| compound | symmetry | case | functional | remark | result | measured |
|---|---|---|---|---|---|---|
| Ni$_9$Co$_2$O$_{12}$ (nickel cobalt oxide) | No. 12 | - | r2SCAN+U | - | formation energy -1.18 eV/atom | - |
| CdLiNaSiTe$_4$ | No. 82 | (2 1 1) slab | r2SCAN+rVV10 | - | E$_{surf}$ 0.40 J/m^2 | - |
| BCRe$_2$ | No. 187 | - | DFT-r2SCAN | - | bulk modulus K 404 GPa | - |
| orthorhombic Se$_2$Si | - | - | r2SCAN+rVV10 | - | average volume per atom 28.1 A^3/atom | volume = 28.25 Å³/atom (diffraction) |
| half-Heusler GeIrNb | - | (3 3 1) slab | DFT-r2SCAN | may be polar | E$_{surf}$ 2.44 J/m^2 | - |
| Ba$_2$Pd$_6$Si (barium palladium silicide) | No. 164 | - | DFT-r2SCAN | - | formation energy -0.54 eV/atom | - |
| Ac$_4$CdP$_4$Te | No. 156 | - | DFT-r2SCAN | - | mass density 6.63 g/cc; energy above the convex hull of competing phases 37 meV/atom; cohesive energy per atom 4.59 eV/atom | - |
| CuKSe$_2$TeZr | No. 62 | - | DFT-r2SCAN | - | mass density 4.94 g/cc; energy above the convex hull of competing phases 8 meV/atom; cohesive energy per atom 4.16 eV/atom | - |
| TiW$_2$B$_4$ (titanium tungsten boride) | No. 131 | - | DFT-r2SCAN | - | average volume per atom 9.5 A^3/atom | - |
| BaBi$_2$Ca$_5$O$_6$SiSr | No. 38 | - | DFT-r2SCAN | - | mass density 4.97 g/cc; energy above the convex hull of competing phases 26 meV/atom; cohesive energy per atom 5.14 eV/atom | - |
| Cr$_3$O$_6$Sb | No. 13 | - | r2SCAN+U | - | average volume per atom 11.4 A^3/atom | - |
| Nb$_2$O$_5$ (niobium oxide) | No. 15 | - | DFT-HSE06 | - | average volume per atom 13.8 A^3/atom | volume = 11.91 Å³/atom (diffraction) |
| Ta$_3$W$_2$AuSb (tantalum tungsten gold antimonide) | No. 65 | - | DFT-r2SCAN | - | mass density 14.99 g/cc; energy above the convex hull of competing phases 165 meV/atom; cohesive energy per atom 6.53 eV/atom; DOS(E$_F$) 0.69 per eV per atom | - |
| VGeSi | P4/nmm | - | DFT-r2SCAN | - | mass density 5.78 g/cc; energy above the convex hull of competing phases 144 meV/atom; cohesive energy per atom 4.62 eV/atom; DOS(E$_F$) 0.45 per eV per atom | - |
| Na$_2$B$_7$C$_2$N$_4$H$_3$ | No. 6 | - | DFT-HSE06 | - | formation energy -0.69 eV/atom | - |
| intermetallic NiAu$_3$Al$_8$ | No. 221 | - | DFT-r2SCAN | - | bulk modulus K 119 GPa | - |